Formula, Space group, Case, Functional, Remark, Result, experimental value
ZrN, No. 225, in the unit cell of InN, GGA-PBE, -, average DOS within approximately ±0.2 eV of the Fermi level 0.375 states/eV per atom; mean Fermi velocity ⟨vF⟩ 9.366 10⁵ m/s; G_VRH 116.5 GPa; modulus of elasticity (Hill average) 282.2 GPa; elastic stiffness constant C11 333.4 GPa; elastic stiffness constant C12 77.59 GPa, "unstrained ZrN (Fm-3m): C11 = 471 GPa (295 K, neutron scattering), C12 = 88 GPa (295 K, neutron scattering); unstrained ZrN (cubic rocksalt, Fm-3m): shear modulus = 157 GPa; unstrained ZrN (fcc, Fm-3m): Young's modulus = 510 GPa"
PtFe, No. 141, -, GGA-PBE, -, average DOS within approximately ±0.2 eV of the Fermi level 0.855 states/eV per atom; mean Fermi velocity ⟨vF⟩ 3.135 10⁵ m/s; spin polarisation in the vicinity of the Fermi level -55.60 %; highest spin moment of any atom 2.836 μB, PtFe (P4/mmm): ordered moment = 2.8 μB (for Fe)
W2MoS6O3, No. 65, at a pressure of 2 GPa, GGA-PBE, -, atomic volume 23 Å³ per atom, -
pyrite-type PtP2, No. 205, "biaxial ε∥ = +3%, (001) plane", GGA-PBEsol, doubtful, hole effective mass (harmonic mean over directions) 0.228 m_e, -
Al2Cu, No. 164, "biaxial ε∥ = +1.5%, (11-20) plane", PET-OMat-S (machine-learned potential), without LO-TO splitting, highest Γ-point phonon frequency 324 cm^-1, -
Mg4GeSiO8, No. 156, "ε_[0001] = -1.6%, uniaxial", rev-vdW-DF2, -, electron band mass 0.41 m_e, -
C15 ZrFe2, -, "ε_[110] = -2.25%, uniaxial", MACE-MPA-0 (machine-learned potential), -, total energy per atom referenced to zero strain 3.999 meV atom⁻¹; applied uniaxial stress (σ > 0 for tension) -3.819 GPa, -
AuSbO2, R-3m, -, MACE-MPA-0 (machine-learned potential), -, bulk modulus 74 GPa, -
MnNbS4, No. 38, "biaxial ε∥ = +0.8%, (100) plane", rev-vdW-DF2, -, first-shell Nb bond distance (max.) 2.471 Å; strain perpendicular to the (100) plane -0.383 %, -
GaBPSb, No. 156, "biaxial ε∥ = +1.6%, (10-10) plane", LDA, -, c 6.324 Å; crystallographic density Dx 5.070 g/cm3; average nearest-neighbour interatomic distance 2.147 Å; shortest Sb–X distance (X in the first shell) 2.288 Å; first-shell Sb bond distance (max.) 2.306 Å; strain perpendicular to the (10-10) plane -0.610 %, -
CuAu-I ordered InGaAs2, No. 115, -, GGA-PBE, -, unit-cell parameter a 4.216 Å; c 5.993 Å; crystallographic density Dx 5.213 g/cm3; average nearest-neighbour interatomic distance 2.556 Å; shortest In–X distance (X in the first shell) 2.650 Å; first-shell In bond distance (max.) 2.650 Å, -
Li2ZnAl, No. 225, -, GGA-PBEsol, doubtful, mean Fermi velocity ⟨vF⟩ 11.88 10⁵ m/s, -
Ba3ZrTi2O9, No. 25, "biaxial ε∥ = +2.4%, (001) plane", LDA, doubtful, hole effective mass (harmonic mean over directions) 1.248 m_e, -
bcc La, -, at a pressure of 2 GPa, LDA, -, atomic volume 32 Å³ per atom, La (Fm-3m) at ambient pressure: volume = 37.30 Å³/atom (diffraction)
PbSi4Ge5, I-4m2, -, GFN1-xTB (tight binding), without LO-TO splitting, highest Γ-point phonon frequency 317 cm^-1, -
2H-SiC, -, initialized in the wurtzite phase, LAK, doubtful: it includes the strain energy of another functional's geometry, enthalpy of formation -0.3 eV atom⁻¹, SiC (phase not stated): formation enthalpy = -65.3 kJ/mol (298 K)